silver thioarsenite (#15) was studied in r2SCAN, where its n-type DOS effective mass equals 4.1 m_0, its effective density of states in the conduction band at 300 K equals 2.1e+20 per cm³, its energy separation between the two lowest conduction bands equals 0.01 eV, its effective mass (holes) equals 1.2 m_0, its hole DOS mass m_dh equals 2.5 m_0 and its effective valence band density of states (300 K) equals 9.7e+19 per cm³.
Within r2SCAN+rVV10, NiSrC (#129) is found to have a R(450 nm) of 38 %, a R(550 nm) of 43 %, a R(633 nm) of 60 % and a R(650 nm) of 61 %.
Within r2SCAN+U+rVV10, TcCoO₄Br (#2) is found to have an average QTAIM charge of Co of 1.37 e, an average QTAIM charge of Tc of 2.62 e, an average QTAIM charge of O of -0.86 e and an average QTAIM charge of Br of -0.53 e.
La₃GeS₂ (#164) was studied in r2SCAN+rVV10 (remark: metallic, and in good metals electrons carry most of the heat), where its electronic thermal conductivity at 300 K from the Wiedemann–Franz law (r2SCAN) equals 15 W/m·K, its B/G equals 1.76, its longitudinal sound velocity v_L equals 4.74 km s⁻¹, its transverse acoustic velocity equals 2.69 km s⁻¹, its mean sound speed equals 2.99 km s⁻¹, its characteristic Debye temperature Θ equals 296 K and its minimum lattice thermal conductivity κ_min equals 0.62 W/m·K.
SmKTe₂ (#166) was studied in r2SCAN+rVV10, where its CBM effective mass equals 0.48 m_0.
Within r2SCAN shifted to the HSE06 gap, Ca4H5Si3B5O20 (P1) is found to have an E_onset (direct absorption, α = 1/μm) of 8.05 eV, a theoretical absorption onset energy minus bandgap of 0.60 eV, an E_onset (direct absorption, α = 10/μm) of 8.97 eV, a 589 nm absorption coefficient due to k-conserving transitions of 0.00 per μm and an ideal solar conversion efficiency of a 0.5 micron thick PV cell without phonon-assisted absorption of 0.0 %.
PbRh₆U (#123) was studied in r2SCAN, where its U-6d N(E_F) per eV per U atom equals 0.23, its U-5f N(E_F) per eV per U atom equals 0.93, its Rh-4d N(E_F) per eV per Rh atom equals 0.71, its Pb-6s N(E_F) per eV per Pb atom equals 0.051 and its Pb-6p N(E_F) per eV per Pb atom equals 0.24.
Within r2SCAN, Ag₂P₃O₉ (#193) is found to have an average QTAIM charge of Ag of 1.00 e, an average QTAIM charge of P of 3.86 e and an average QTAIM charge of O of -1.51 e.
Within r2SCAN+rVV10, Cu₂BiTe₂ (#194) is found to have a Bi-6s N(E_F) per eV per Bi atom of 0.020, a Bi-6p N(E_F) per eV per Bi atom of 0.23, a Cu-3d N(E_F) per eV per Cu atom of 0.11, a Te-5s N(E_F) per eV per Te atom of 0.009 and a Te-5p N(E_F) per eV per Te atom of 0.48.
Within r2SCAN, ZrTiB4 (P6/mmm) is found to have a mean imaginary part of the interband dielectric function from 800 to 2500 nm of 34.
Within r2SCAN+U, Mo₂P₃O₁₂ (#1) is found to have an average Bader volume of Mo of 9.9 Å³, an average Bader volume of P of 2.8 Å³ and an average Bader volume of O of 16.2 Å³.
GaAuFr (#64) was studied in r2SCAN, where its optical dielectric constant (real part, 633 nm) equals -1.1 and its dielectric loss factor ε″ at 633 nm wavelength equals 12.
Sn₂CoBa₃O₉ (#164) was studied in r2SCAN+U, where its hole effective mass m_h* in the (001) plane equals 1.9 m_0 and its hole eff. mass (c direction) equals 2.5 m_0.
WNbSrBaO₆ (#216) was studied in r2SCAN+U, where its net magnetic moment μ equals 0.00 μB/atom.
NiLu₂GeO₆ (#148) was studied in r2SCAN+U, where its n-type DOS effective mass equals 5.3 m_0, its effective density of states in the conduction band at 300 K equals 3e+20 per cm³, its spacing of the two lowest conduction bands in the spin channel of the CBM equals 0.19 eV, its effective mass (holes) equals 2.3 m_0, its hole DOS mass m_dh equals 4.2 m_0 and its effective valence band density of states (300 K) equals 2.2e+20 per cm³.
Within r2SCAN, InPdCoSc (#216) is found to have a shear modulus of elasticity of 61.2 GPa, a Young's modulus of 157 GPa, a Poisson ratio (ν) of 0.29, a volumetric mass density of 8.16 g cm⁻³, an inverse volume compressibility of 122 GPa and a universal anisotropy factor A_U of 0.69.
Within r2SCAN, Zn₄B₆O₁₂S (#217) is found to have a first-order pressure coefficient of the electronic gap of 37.5 meV/GPa, a theoretical ∂E_g/∂(ln V) of -7.19 eV, a theoretical V(∂E_g^dir/∂V) of -7.19 eV and an inverse volume compressibility of 192 GPa.
Within r2SCAN+rVV10, C₂₁H₃₀CuF₆Sb (#146) is found to have an average QTAIM charge of Cu of 0.64 e, an average QTAIM charge of C of -0.04 e, an average QTAIM charge of Sb of 3.39 e, an average QTAIM charge of H of 0.04 e and an average QTAIM charge of F of -0.73 e.
Y3RhIn2Al3 (P-62m) was studied in r2SCAN, where its Y-4d N(E_F) per eV per Y atom equals 0.41, its Rh-4d N(E_F) per eV per Rh atom equals 0.23, its In-5s N(E_F) per eV per In atom equals 0.008, its In-5p N(E_F) per eV per In atom equals 0.21 and its Al-3p N(E_F) per eV per Al atom equals 0.22.
RbBaCO₃F (#187) was studied in r2SCAN, where its magnitude of C_Q(O) equals 7.16 MHz, its position of the highest-frequency peak in the oxygen NQR spectrum equals 1.90 MHz, its EFG V_zz (F) equals -1.79 ×10²¹ V/m² and its EFG asymmetry parameter η at the F site equals 0.00.
Within r2SCAN shifted to the HSE06 gap, Ba(BrO₃)₂·H₂O (#15) is found to have a refractive index n at 23° from [100] (λ = 589 nm) of 1.73, an index of refraction along b at a wavelength of 589 nm of 1.74 and a principal index of refraction at λ = 589 nm with vibration direction 64° from c of 1.86. When Ba(BrO3)2·H2O (C2/c) is measured, the refractive index is 1.738 (powder, at 589 nm, greatest principal value, grain immersion in white light).
Ba₄AsSe₃ (#221) was studied in r2SCAN+rVV10, where its bulk modulus equals 39 GPa.
Within r2SCAN+rVV10, C₁₈H₂₈MnN₆O₂S₂ (#2) is found to have a mean Mn spin magnetic moment including the spin polarization it induces of 5 μ_B.
Within r2SCAN, GaZn₂PtSr (#44) is found to have a width of the hyperbolic region of 0.00 eV and a mean imaginary part of the interband dielectric function from 800 to 2500 nm of 39.